We ran DFT-PBEsol on PtGe [P63mc] and found that its V/N is 16.7 A^3/atom. Measurements on PtGe (Pnma) find a volume of 16.14 Å³/atom (diffraction).
When Mn2CuScS4 [P4/mmm] is calculated with SevenNet-0 (machine-learned potential) (remark: doubtful: it relaxed to a cell whose proportions differ from the given one's by over 8%), the V/N is 16.4 A^3/atom.
We ran SevenNet-l3i5 (machine-learned potential) on ZnIn2HfO6 [P-6m2] and found that its V/N is 13.2 A^3/atom.
When simple cubic Bi [Pm-3m] is calculated with DFT-PBEsol, the V/N is 33.5 A^3/atom. In experiments on Bi (R-3m), the volume is 35.07 Å³/atom (78 K, diffraction).